Simulation summary

compound	space group	case	method	remark	result	expt.
SnMg2SiO6	R3	In substituting for Si (In_Si), 1 out of 4	r2SCAN meta-GGA	-	lattice constant a 5.099 Å; lattice constant c 13.87 Å; mean distance from the doped site to its 6 nearest neighbours 2.130 Å; change in volume per atom 4.688 %	-
Ag4La3Li	Im-3m	-	PET-OMAD-S (machine-learned potential)	-	shear modulus (Hill average) 13.75 GPa; Young's modulus (Hill average) 37.79 GPa; highest zone-centre vibration of the computed cell 193.9 cm⁻¹	-
monoclinic GaTe	C2/m	-	PBE+D3(BJ)	-	mean electron mass 0.13 electron masses	-
TiYSi	P4/nmm	(1 0 0) slab, t_film = 10.1 Å	DFT (PBE)	-	density of states within about 0.2 eV of the Fermi level 0.927 states/eV per atom; spin polarisation near the Fermi level -1.59 %; largest spin moment on one atom 0.400 μB	-
ZrHfN2	P4/mmm	(1 1 0) slab, t_film = 6.8 Å	DFT (PBE)	doubtful: it includes the strain energy of another functional's geometry	surface energy 1.43 J/m²	-
PtCs2I6	Fm-3m	-	HSE06@PBE	-	calculated band gap 1.09 eV	band gap = 1.3 eV (powder, experimental gap)
Ga2Al2PSb3	Amm2	neutral native P interstitial (P_i), simulation box of 32 atoms	DFT-LDA	doubtful: the moment doesn't fit the electron count, so bands are partly filled on this k-mesh	net spin moment of the cell 0.852 μB; largest spin moment on one atom 0.343 μB	-
alpha-quartz GeO2	P3121	(0001) surface, 11.2 Å film	DFT-LDA	-	calculated smallest direct gap 3.103 eV	bulk GeO2 (hexagonal, quartz type, P3121): band gap = 6.6 eV